Computed values

Ag3Ti (Pm-3m, No. 221) by TPSS → magnetization M 0.54 μB/atom
cesium nickel chloride (R-3m, No. 166) by DFT-PBEsol (remark: doubtful) → magnetization M 0.18 μB/atom
MnInO3 (P63/mmc, No. 194), spins ferromagnetic by HSE03 → magnetization M 0.80 μB/atom
erbium antimonide (Fm-3m, No. 225), on the lattice of ErAs by WC → magnetization M 1.32 μB/atom
NiBa2Si2O7 (P21212, No. 18) by PBE+U → magnetization M 0.17 μB/atom
Co2Fe (P-6m2, No. 187) by DFT-r2SCAN → magnetization M 2.00 μB/atom
VCdO3 (P4mm, No. 99), on the lattice of PbVO3 by DFT-HSE06 → magnetization M 0.20 μB/atom; vs experiment: VCdO3 (Pnma): net moment = 0.2 μB/atom (roughly, at 2 K, by SQUID magnetometry, on a polycrystal)
V2GdLaO6 (P4/mmm, No. 123) by PBEsol+U (remark: not the ground state; doubtful) → magnetization M 0.93 μB/atom
RbMnAs3O9 (P-6c2) by DFT-r2SCAN → magnetization M 0.00 μB/atom
thortveitite-type manganese(II) pyrophosphate, at 3 GPa by DFT-PBE → magnetization M 0.91 μB/atom
NiNaKF4 (I4mm, No. 107), -1% uniaxial strain along [110] by DFT-PBEsol → magnetization M 0.29 μB/atom
CuNiCo (C2, No. 5) by r2SCAN+rVV10 → magnetization M 0.83 μB/atom
SnMn2Cr (Fm-3m, No. 225), on the lattice of WMn2Sn by DFT (LDA) (remark: doubtful) → magnetization M 0.00 μB/atom
ScNi3 (Pm-3m), on the lattice of ScPt3 by DFT (LDA) → magnetization M 0.06 μB/atom
Sr2GaMnO5F (Pmmm) by DFT-PBEsol (remark: not the ground state) → magnetization M 0.30 μB/atom
Al3Gd2Mg (P63/mmc, No. 194) by PBE+U → magnetization M 2.56 μB/atom